DFT results

With LAK on r²SCAN geometries, we obtain for a Ga atom (bonded to 5 O; 3.59 Å from the defect) at interstitial H (charge -1; as H on metal; nearest metals Zn at 1.6 Å, In at 1.9 Å, Zn at 2.9 Å, In at 3.1 Å and Ga at 3.2 Å) in a-InGaZnO4 (cooling rate 270 K/ps) (remark: such values missed their lab check; a learned potential made the glass; usually not the lowest form at this charge) a ⁷¹Ga quadrupolar coupling constant C_Q of -31.5 MHz.
Calculations on solid Ti(C7H7)(C5H5) (C7H7 has SMILES C1=CC=C[CH-]C=C1) (molecular crystal, space group Pnma, 4 formula units per primitive cell, hypothetical packing copied from the Zr analogue) with rev-vdW-DF2 yield a mean Ti–C bond distance of 2.260 Å, a closest approach of carbon and hydrogen atoms in different molecules of 2.53 Å, a minimum intermolecular H–H distance of 2.27 Å and a minimum intermolecular C–C distance of 3.55 Å.
With rev-vdW-DF2, we obtain for the reaction Mo(CH2CHCH2)Cp(CO)* → MoCp(CO)* + CH2CHCH2* on Mo(110) (remark: this method missed its lab check) an activation barrier relative to the adsorbed reactant of 0.28 eV.
With r²SCAN+rVV10, we obtain for the reaction [C4H12NSi]* + Mo(CO)6 → [C4H12NSi]Mo(CO)5* + CO at a full inhibitor layer of bis(dimethylamino)dimethylsilane (bound by SiMe2(NMe2)2 + H* → SiC4H12N* + C2H7N; 1.8 per nm²), less one molecule per cell, on amorphous Al2O3 with 7.2 OH per nm² (1.11 nm² cell) (remark: not checked against measurements; one patch of a glass that a learned potential made; the slab has a lower form) a transition-state energy relative to the separated reactants of 0.81 eV, an ETS − EIS, with the adsorbed state as initial state (IS) of 1.60 eV, a ΔEr for forming the adsorbed products from the non-interacting reactants of 0.17 eV and a reaction energy between isolated reactants and isolated products of 0.25 eV.
With rev-vdW-DF2//r²SCAN+rVV10, we obtain for the reaction H* + H* → H2(g) (recombinative desorption) at facing atoms of two dimer rows (Ge-H and Ge-H) on otherwise clean Si(001)-2×1 (2.36 nm² cell) (remark: not checked against measurements; a bare dimer is flat rather than buckled in some state; a state with two lone dangling bonds may have a lower, spin-polarized form; includes a rearrangement after desorption) an E_des (product) of -0.77 eV.
With LAK on r²SCAN geometries, we obtain for an In atom (bonded to 6 O; 3.08 Å from the defect) at interstitial H (charge +1; as a hydroxyl; nearest metals Zn at 2.4 Å, In at 2.5 Å, Zn at 2.6 Å, In at 2.7 Å and Ga at 3.0 Å) in amorphous oxide with a metal composition of In:Ga:Zn = 4:2:3 (remark: such values missed their lab check, which had only other elements; a learned potential made the glass) a C_Q (e²qQ/h) of ¹¹⁵In of -222 MHz.
With r²SCAN+rVV10, we obtain for the reaction O-H* + HfCpCl3 → O-Hf(C5H5)Cl2* + HCl (HfCpCl3 = trichloro(cyclopentadienyl)hafnium) on amorphous HfO2 surface bearing 6.7 OH groups per nm² (A = 1.19 nm² per cell) (remark: not checked against measurements; one patch of a glass that a learned potential made) a reaction energy between isolated reactants and isolated products of -1.07 eV.
Calculations on Ge_i in diamond cubic silicon [Fd-3m, #227] (total spin moment of 0 μB in the 0 charge state and 1 μB in the -1 charge state) with DFT-HSE06 (remark: one charge would lose its carrier to a band; such values missed their lab check) yield an E_rel (q = 0, from the q = -1 geometry) of 0.06 eV, a Huang–Rhys factor S for relaxation in charge state 0 from the geometry of charge state -1 of 2.8, an effective mode energy in charge state 0, one-dimensional 0/-1 configuration coordinate of 20 meV, an E_rel (q = -1, from the q = 0 geometry) of 0.05 eV, a Huang–Rhys factor S for relaxation in charge state -1 from the geometry of charge state 0 of 2.6 and an effective mode energy in charge state -1, one-dimensional 0/-1 configuration coordinate of 20 meV.
With transition-state theory on optB88-vdW//r²SCAN+rVV10, we obtain for dimethylbis(methylcyclopentadienyl)hafnium adsorbed on amorphous Si3N4 with surface densities of 4.3 NH2 and 4.3 NH per nm² (A = 2.33 nm² per cell) (remark: not checked against measurements; one patch of a glass that a learned potential made; the slab has a lower form) an Arrhenius desorption activation energy of the intact molecule at 250 °C of 0.89 eV, a log10 of the molecular desorption rate constant in s⁻¹ at 150 °C of 7.2, a log10 of the molecular desorption rate constant in s⁻¹ at 250 °C of 9.3, a log10 of the molecular desorption rate constant in s⁻¹ at 350 °C of 10.6 and a log10 of the molecular desorption rate constant in s⁻¹ at 450 °C of 11.6.
With TASK on r²SCAN+rVV10 geometries, we obtain for 2H-stacked MoTe2 (P63/mmc) in which tantalum substitutes for 3.12% of the molybdenum atoms (impurity density 4.1×10²⁰ cm⁻³) (bulk layered host at its undoped r2SCAN+rVV10 lattice constants, regularly spaced neutral dopants, without spin-orbit effects) (remark: not checked against measurements) an energy of the conduction valley at K relative to the band edge (undoped host) of 0.027 eV, a change on doping in the energy of the conduction valley at K relative to the band edge of 0.006 eV, a depth of the valence valley at K below the valence band edge (undoped host) of 0.038 eV and a change on doping in the depth of the valence valley at K below the valence band edge of -0.026 eV.
With LAK on r²SCAN geometries, we obtain for a Zn atom (bonded to 4 O; 3.55 Å from the defect) at interstitial H (charge -1; as H on metal; nearest metals Zn at 1.7 Å, Zn at 1.8 Å, In at 2.8 Å, Zn at 2.9 Å and Zn at 3.1 Å) in In-Zn-O in the amorphous phase (In:Zn at. ratio 1:1) (remark: such values missed their lab check; a learned potential made the glass; usually not the lowest form at this charge) a C_Q (e²qQ/h) of ⁶⁷Zn of 43.8 MHz.
Calculations on high-temperature trivanadium pentoxide [C2/c, #15] with RPBE//rev-vdW-DF2 (remark: open d shells are described poorly without a U; only collinear orders in a small cell were searched) yield a net magnetic moment per f.u. of 5 μB and a largest atomic magnetic moment of 1.69 μB. In experiments on V3O5 (P2/c), the ordered moment is 1.05 μB (for V, 1.5 K, neutron powder diffraction).
Calculations on C_O in β-gallium oxide (O site surrounded by 4 Ga atoms averaging 2.01 Å away, m_tot(q = -1) = 1 μB, m_tot(q = -2) = 0 μB, q = -1 not in its ground-state configuration) with DFT-r2SCAN yield a configuration-coordinate difference ΔQ between the q = -1 and q = -2 equilibrium geometries of 2.15 amu^½ Å and a maximum ionic displacement between the -1 and -2 charge states of 0.12 Å.
Calculations on La5Cu4P4O4Cl2 [I4/mmm, #139] (r2SCAN-optimized geometry) with r²SCAN with spin–orbit coupling yield a (ρ₀λ)_a, constant mean free path of 35.6 ×10⁻¹⁶ Ω m², a (ρ₀λ)_c, constant mean free path of 15400 ×10⁻¹⁶ Ω m² and a ρ·λ (constant-MFP model, with ρ taken as 3/Tr σ) of 53.3 ×10⁻¹⁶ Ω m².
With DFT-HSE06, we obtain for Pt_i in alpha-quartz silica (ground-state configuration in each charge state) (remark: not checked against measurements) a defect relaxation volume for q = 0 of 24.2 Å^3, a strain derivative of the formation energy in charge state 0 under tensile biaxial strain in the (001) plane of -84 meV/%, a rate of change of the formation energy with uniaxial-stress tensile strain along [100], q = 0, lowest value over orientations of -72 meV/% and a strain sensitivity of the defect formation energy under [100] uniaxial tensile stress, signed maximum over orientations (q = 0) of -19 meV/%.
Calculations on the reaction Rh(acac)(CO)2* + O* → Rh(acac)(CO)* + CO2* on Rh(211) (acac: acetylacetonate) with rev-vdW-DF2 (remark: this method puts whole depositions too far uphill) yield an energy change of the surface reaction, each species adsorbed on its own of 0.36 eV.